Simulation summary

With DFT (LDA), we obtain for PbGa2O4 in Cc (remark: doubtful) a directionally averaged hole effective mass (harmonic mean) of 2.181 mₑ.

With AM05, we obtain for Al2W3TiC2 in P3m1, no. 156 a D(E) averaged from about 0.4 eV below to about 0.4 eV above E_F of 0.454 states/eV per atom.

When Nb (Im-3m) is measured, the bulk modulus is 175.7 GPa (isothermal, diamond anvil cell XRD). Calculations on Nb in Im-3m, no. 229 with DFT-PBE yield a bulk modulus K of 169 GPa.

With DFT-PBEsol, we obtain for a two-dimensional structure of SnSe (remark: doubtful: the k-points may have missed a band edge, or a crossing of bands) a calculated VBM–CBM gap of 0.7 eV.

With PBE+D3(BJ), we obtain for ordered W0.25Mo0.75Te2 in Pm, no. 6 (-1% uniaxial strain along [010]) a lattice parameter a of 6.328 angstrom, a unit cell dimension b of 3.440 angstrom, a c-axis length of 13.43 angstrom, a crystallographic density D_x of 8.499 g cm⁻³, an avg. NN distance r_NN of 2.731 angstrom and a minimum first-shell distance around Mo of 2.699 angstrom.

Calculations on GeTiO3 in Amm2, no. 38 with mBJ yield a directionally averaged hole effective mass (harmonic mean) of 0.877 mₑ.

With DFT-PBE, we obtain for WSeO6 in P4/mmm, no. 123 a mean atomic volume of 14 Å3/atom.

Calculations on SnFe6LiGe3 in R3m, no. 160 (-0.8% biaxial strain in the (0001) plane) with SevenNet-l3i5 (machine-learned potential) yield an energy difference ΔE with respect to the unstrained lattice of 0.956 meV atom⁻¹ and a mean biaxial stress (tension positive) of -1.439 GPa.

With vdW-DF-cx, we obtain for Ge7SSe3Te3 in Cm, no. 8 (remark: doubtful) a directionally averaged hole effective mass (harmonic mean) of 0.188 mₑ.

In the lab, In0.75Al0.25P (alloy, P63mc) shows a band gap of 2.05 eV (nanostructure, 300 K, cathodoluminescence). With r2SCAN+rVV10, we obtain for ordered In0.75Al0.25P in R3m, no. 160 a calculated lowest direct bandgap of 1.534 eV.

Calculations on ZrHfLaNaO6 in I-4, no. 82 with DFT-PBE yield a mean atomic volume of 14 Å3/atom.

With DFT-PBE, we obtain for AgTe3 in Im-3m, no. 229 (remark: doubtful) a D(E) averaged from about 0.2 eV below to about 0.2 eV above E_F of 0.415 states/eV per atom and a Fermi velocity averaged over the Fermi surface of 8.083 10⁵ m/s.